Computed values

tetragonal MgTiPt6 (space group P4/mmm) / PBEsol / volume 15 Å^3/atom
tetragonal Sr2AlO3H (space group I4mm), -3% biaxial strain in the (110) plane / r²SCAN / lowest optical-branch frequency at the BZ center (negative for an imaginary mode) 132.5 cm⁻¹ / relative permittivity ε_r (electronic contribution, averaged over directions) 3.579 / polarization-averaged long-wavelength refractive index 1.892
monoclinic Zn3SiGe2P6 (space group C2) / vdW-DF3-opt2 / E_mix (ref. ZnGeP2 and ZnSiP2, both P-4m2) 0.025 meV per atom
anti-NiAs-type NbN / RPA@r²SCAN / formation enthalpy -1.2 eV/atom [measured: NbN (hexagonal): formation enthalpy -56.8 kcal/mol]
tetragonal LaLi5F8 (space group I-4m2) / SevenNet-l3i5 (machine-learned potential) / volume 11 Å^3/atom
orthorhombic Pb2Mg2S3Se (space group Pmm2) / r²SCAN+SOC / directionally averaged hole effective mass (harmonic mean) 0.538 m_0
monoclinic AgSeO3 (space group P21/m), +4.5% biaxial strain in the (001) plane, other dimensions held / HSE06 (remark: without LO-TO splitting) / maximum zone-center phonon frequency (no LO-TO splitting) 889 cm⁻¹
orthorhombic GeSe (space group Cmc21) / r²SCAN+D3(BJ) / unit-cell parameter a 3.612 Å / lattice parameter b 13.99 Å / c-axis length 4.166 Å / density 4.784 g cm⁻³ / mean NN distance 2.377 Å / average distance between Ge and its 4 nearest neighbours 2.430 Å [measured: GeSe (orthorhombic, Pnma): density 5.6 g/cm³ (298 K)]
Mg4S2SeTe (space group Cm) / HSE06 / volume 26 Å^3/atom
cubic perovskite BaFeO3, +1.2% biaxial strain in the (111) plane / r²SCAN+SOC / net magnetization 0.8 μB per atom [measured: unstrained BaFeO3 (cubic perovskite, Pm-3m): saturation moment per atom 0.7 μB (powder, in a saturating field, magnetisation)]
cubic Lu4NO3 (space group Pm-3m) / r²SCAN / volume 13 Å^3/atom
trigonal CaCd5P4 (space group P-3m1) / PBEsol / formation enthalpy -0.3 eV/atom